First-principles data

Task: estimate the DFT-r2SCAN result for YHf4Co5 (space group P4/mmm).
Answer: volume per atom 15.9 Å3/atom

Task: estimate the DFT-r2SCAN result for trigonal Hf₃NbZn₈ (space group P3m1, No. 156).
Answer: volume per atom 15.8 Å3/atom

Task: estimate the PBEsol+SOC result for Ta3Ni (space group Cmmm) (at 8 GPa).
Answer: volume per atom 15.3 Å3/atom

Q: What does DFT-r2SCAN give for Sn2Ge3O8 (space group C2/m)?
A: The volume per atom is 15.0 Å3/atom.

Q: What does DFT-PBEsol give for tetragonal Ge₂Ni₂U (space group I4/mmm, No. 139) (remark: not the ground state)?
A: The volume per atom is 15.4 Å3/atom.
Experiment gives it a volume of 15.96 Å³/atom (diffraction).

Task: estimate the rev-vdW-DF2 result for In5BiSe9 (space group Cm).
Answer: volume per atom 26.4 Å3/atom

Task: estimate the r²SCAN+rVV10 result for trigonal S₂V (space group P3̄m1, No. 164).
Answer: volume per atom 17.1 Å3/atom

Q: What does DFT-r2SCAN give for tetragonal AgAl₃Bi₂Se₂ (space group P4̄m2, No. 115)?
A: The volume per atom is 28.3 Å3/atom.

Q: What does revTPSS give for tetragonal Ac₂HfN₂S₂ (space group I4/mmm, No. 139)?
A: The volume per atom is 20.0 Å3/atom.

Q: What does HSE06+D3 give for urea phase I (CH₄N₂O) (at 4 GPa)?
A: The volume per atom is 7.7 Å3/atom.
In experiments on CH4N2O (P-421m) at ambient pressure, the volume is 9.23 Å³/atom (81 K, diffraction).

Task: estimate the PET-MAD-S 1.6 (machine-learned potential) result for hexagonal Bi₂ZnZr₆ (space group P6̄2m, No. 189).
Answer: volume per atom 22.9 Å3/atom

Q: What does DFT-HSE06 give for KNaBeGeCl6 (space group R3)?
A: The volume per atom is 29.5 Å3/atom.